Computed values

MACE-MPA-0 (machine-learned potential) predicts that cubic B6Co21Mn2 (Fm-3m, No. 225) has an enthalpy of formation of -0.17 eV atom⁻¹.
GGA-PBEsol gives tetragonal CaISbSr (P4/mmm, No. 123) an enthalpy of formation of -1.30 eV atom⁻¹.
GGA-PBEsol gives monoclinic Cd2HgMgS2Te2 (Cm, No. 8) an enthalpy of formation of -0.53 eV atom⁻¹.
GGA-PBE predicts that orthorhombic Au2NiPd2Pt3 (Fmm2, No. 42) has an enthalpy of formation of 0.04 eV atom⁻¹.
PET-MAD-S 1.6 (machine-learned potential) predicts that monoclinic AlN4Sc3 (P2_1/m, No. 11) has an enthalpy of formation of -1.98 eV atom⁻¹.
SevenNet-l3i5 (machine-learned potential) predicts that MgHg2Te3 (I-4m2) has an enthalpy of formation of -0.40 eV atom⁻¹.
In the lab, CuInTe2 (I-42d) shows a formation enthalpy of -107.1 kJ/mol. PET-OMAD-S (machine-learned potential) predicts that monoclinic CuInTe2 (C2/m, No. 12) has an enthalpy of formation of -0.12 eV atom⁻¹.
PBE+D3(BJ) gives a two-dimensional crystal of monoclinic FeNb4Se8 (C2/m, No. 12) (1-layer slab) an enthalpy of formation of -0.77 eV atom⁻¹.
GGA-PBEsol predicts that rhombohedral CdSnTe2 (R-3m, No. 166) has an enthalpy of formation of -0.27 eV atom⁻¹.
PET-OMAD-S (machine-learned potential) gives tetragonal Al2In3P5 (I-4m2, No. 119) an enthalpy of formation of -0.33 eV atom⁻¹.
optB86b-vdW predicts that a two-dimensional crystal of rhombohedral BN (1-layer slab) (remark: doubtful: it includes the strain energy of another functional's geometry) has an enthalpy of formation of -1.30 eV atom⁻¹.
r2SCAN meta-GGA predicts that HfSn2GeO8 (Imm2) (remark: doubtful: it includes the strain energy of another functional's geometry) has an enthalpy of formation of -2.35 eV atom⁻¹.
r2SCAN meta-GGA predicts that orthorhombic FK2O3P (Pnma, No. 62) has an enthalpy of formation of -2.64 eV atom⁻¹.
SevenNet-0+D3(BJ) (machine-learned potential) predicts that H3OF (Pnma) has an enthalpy of formation of -1.39 eV atom⁻¹.
GGA-PBE predicts that CaNi2Si (P63/mmc) (remark: doubtful: it includes the strain energy of another functional's geometry) has an enthalpy of formation of -0.51 eV atom⁻¹.
PET-OMat-S (machine-learned potential) predicts that FeCu4Al5 (C2/m) has an enthalpy of formation of -0.20 eV atom⁻¹.
PET-OMat-S (machine-learned potential) predicts that monoclinic C2N2S2Sr (C2/c, No. 15) has an enthalpy of formation of -0.54 eV atom⁻¹.
MACE-MPA-0 (machine-learned potential) predicts that CuAl2-type CrSb2 (I4/mcm, No. 140) has an enthalpy of formation of 0.16 eV atom⁻¹.
DFT-LDA gives LaNi2Ge2 (I4/mmm) an enthalpy of formation of -0.67 eV atom⁻¹.
r2SCAN meta-GGA gives Na2H6SeSO10 (P1) an enthalpy of formation of -1.28 eV atom⁻¹.
GGA-PBE predicts that trigonal Pb3Si3Sn2 (P3m1, No. 156) has an enthalpy of formation of 0.38 eV atom⁻¹.
MACE-MPA-0 (machine-learned potential) predicts that tetragonal AgBr5ClCs2In (I4mm, No. 107) has an enthalpy of formation of -1.34 eV atom⁻¹.
GGA-PBEsol predicts that orthorhombic LaNaO6Zr2 (Imm2, No. 44) has an enthalpy of formation of -3.24 eV atom⁻¹.
DFT-LDA predicts that trigonal Ga2SeTe (P3m1, No. 156) has an enthalpy of formation of -0.40 eV atom⁻¹.
revPBE predicts that rhombohedral HfLa4O14Zr3 (R-3m, No. 166) (remark: doubtful: it includes the strain energy of another functional's geometry) has an enthalpy of formation of -3.53 eV atom⁻¹.
GGA-PBEsol gives a two-dimensional crystal of BrC4I3Y4 (remark: doubtful: it includes the strain energy of another functional's geometry) an enthalpy of formation of -1.07 eV atom⁻¹.
In experiments on Al2CuO4 (Fd-3m), the formation enthalpy is -1824 kJ/mol (powder, DSC of the reaction with CO). DFT-LDA predicts that Al2CuO4 spinel (remark: doubtful: it includes the strain energy of another functional's geometry) has an enthalpy of formation of -2.56 eV atom⁻¹.
MACE-MPA-0 (machine-learned potential) predicts that tetragonal EuO3Ti has an enthalpy of formation of -3.30 eV atom⁻¹.
GGA-PBEsol gives tetragonal Ca2OPbSr (P4/mmm, No. 123) an enthalpy of formation of -1.57 eV atom⁻¹.
PET-OMAD-S (machine-learned potential) gives GeSiC (P3m1) an enthalpy of formation of 0.38 eV atom⁻¹.
r2SCAN meta-GGA gives orthorhombic GaIn3P2Sb2 (Fmm2, No. 42) (remark: doubtful: it includes the strain energy of another functional's geometry) an enthalpy of formation of -0.25 eV atom⁻¹.
DFT-LDA gives YNaOS (P3m1) (remark: doubtful: it includes the strain energy of another functional's geometry) an enthalpy of formation of -2.06 eV atom⁻¹.